{"compound": "orthorhombic Ba2YCu3O7", "method": "revTPSS", "longitudinal speed of sound [km/s]": 5.72, "transverse speed of sound [km/s]": 3.13, "Debye temperature [K]": 436, "experimental value": "longitudinal speed of sound 4.2 km/s (ceramic, 300 K), transverse speed of sound 2.6 km/s (ceramic, 300 K), Debye temperature 410 K (Y-123, calorimetric, from C/T fit for T^2 = 40-100 K2, low-temperature specific heat)"}
{"compound": "defect chalcopyrite HgGa2S4", "method": "HSE06+D3", "volume [Å³ per atom]": 21.8, "experimental value": "volume 22.21 Å³/atom (diffraction)"}
{"compound": "argyrodite Ag8GeS6", "method": "revPBE", "remark": "it relaxed far from the starting structure", "volume [Å³ per atom]": 21.9, "experimental value": "volume 19.99 Å³/atom (diffraction)"}
{"compound": "Pd2Ga", "space_group": "#62", "method": "LAK", "volume [Å³ per atom]": 15.7, "experimental value": "volume 14.54 Å³/atom (diffraction)"}